- trigonal MoSSe3W (P3m1): rev-vdW-DF2 (remark: doubtful) conduction-band effective mass 0.57 m₀
- monoclinic Cu2S2Se2W (P2), [010] axis strained uniaxially by +3%: B3LYP calculated Eg (direct) 2.751 eV
- tetragonal ordered Hf0.5Zr0.5O2 (P-4m2), [001] axis strained uniaxially by -1%: PW91 volume per atom 11.3 Å3/atom
- rhombohedral zirconium nitride chloride (R-3m), external pressure of 1.5 GPa: PBE+D3(BJ) a 3.588 Å, lattice parameter c 26.90 Å, D_calc 4.673 g/cm3, mean nearest-neighbor separation 2.326 Å, shortest center-to-vertex distance in the N coordination polyhedron 2.121 Å, longest N bond length in the first coordination shell 2.168 Å; vs lab value: ZrNCl (R-3m) at ambient pressure: a = 3.605, c = 27.672 Å (single crystal, single-crystal X-ray diffraction)
- BiSc3Se2Te4, atomically thin sheet: PET-MAD-S 1.6 (machine-learned potential) lowest zone-center optical phonon frequency (negative if imaginary) 38.71 cm⁻¹
- hexagonal ReS2Te2Ti (P-6m2): PET-OMat-S (machine-learned potential) (remark: doubtful: it includes the strain energy of another functional's geometry) formation energy per atom -0.33 eV/atom
- rhombohedral AlAsBN (R3m): PET-OMAD-S (machine-learned potential) lowest zone-center optical phonon frequency (negative if imaginary) 150.8 cm⁻¹
- orthorhombic Cu2Se4SrTi (Ama2): PET-OMAD-S (machine-learned potential) formation energy per atom -0.92 eV/atom
- γ-nickel: DFT (PBEsol) DOS within ~0.2 eV of EF 1.618 states/eV per atom, average Fermi velocity 2.964 10⁵ m/s, spin polarisation in the vicinity of the Fermi level -79.58 %, Voigt–Reuss–Hill shear modulus 111.6 GPa, isotropic Young's modulus in the Voigt–Reuss–Hill (VRH) scheme 288.6 GPa, elastic stiffness constant C11 325.2 GPa; vs lab value: shear modulus 85.8 GPa, Young's modulus 200 GPa (annealed), C11 245 GPa (single crystal, 300 K)
- monoclinic InO7ScSi2 (C2), external pressure of 6 GPa: optB88-vdW orientationally averaged effective hole mass (harmonic average) 2.181 m₀
- Sr4PdPb (Pmn21), -2.4% uniaxial strain along [010]: DFT (PBE) a 5.388 Å, b 8.124 Å, lattice parameter c 10.12 Å, D_calc 4.978 g/cm3, mean nearest-neighbor separation 3.229 Å, shortest center-to-vertex distance in the Pb coordination polyhedron 3.391 Å
- cubic iron(II,III) oxide (Fd-3m), (110)-plane biaxial strain: -1.6%: DFT (PBEsol) (remark: not the ground state) volume per atom 9.3 Å3/atom; vs lab value: unstrained Fe3O4 (Fd-3m): volume 10.53 Å³/atom (10 K, diffraction)
- orthorhombic AsClGa2 (Pmn21): WC (remark: doubtful) conduction-band effective mass 0.43 m₀
- HfSSe, atomically thin sheet: rSCAN (remark: doubtful) conduction band minimum below the vacuum level 4.96 eV
- tetragonal PbTiO3 (P4mm): HSEsol calculated band gap 2.83 eV
- orthorhombic Al2F8KRb (Cmmm): DFT (PBEsol) volume per atom 13.4 Å3/atom
- trigonal Cr2HfN4W (P3m1): MACE-MPA-0 (machine-learned potential) incompressibility 262 GPa
- WMoO4 (P2/c): MACE-MPA-0 (machine-learned potential) (remark: doubtful: it relaxed to a cell whose proportions differ from the given one's by over 8%; without LO-TO splitting) highest-frequency Γ mode without LO–TO splitting 665 cm⁻¹
- trigonal PtS4Sn (P-3m1), +2.25% (0001) biaxial strain, out-of-plane dimension fixed: PBE0 calculated Eg (direct) 2.645 eV
- trigonal MoNbS3Se (P3m1): r²SCAN+D3(BJ) a 3.282 Å, lattice parameter c 24.72 Å, D_calc 5.241 g/cm3, mean nearest-neighbor separation 2.456 Å, shortest center-to-vertex distance in the S coordination polyhedron 2.415 Å, longest S bond length in the first coordination shell 2.460 Å
- AuInSe2 (P3m1): DFT (PBE) DOS within ~0.2 eV of EF 0.188 states/eV per atom, average Fermi velocity 3.203 10⁵ m/s
- cubic perovskite cesium lead fluoride, (001)-plane biaxial strain: +1.5%: PET-OMAD-S (machine-learned potential) volume per atom 22.9 Å3/atom; vs lab value: unstrained CsPbF3 (Pm-3m): volume 21.77 Å³/atom (diffraction)
- rhombohedral ordered CsBa1.5Sr1.5 (R3m): PBE+D4 (remark: doubtful: it includes the strain energy of another functional's geometry) formation energy per atom 0.17 eV/atom
- tetragonal CaLiMg2 (P4/mmm): DFT (PBEsol) (remark: without LO-TO splitting) highest-frequency Γ mode without LO–TO splitting 321 cm⁻¹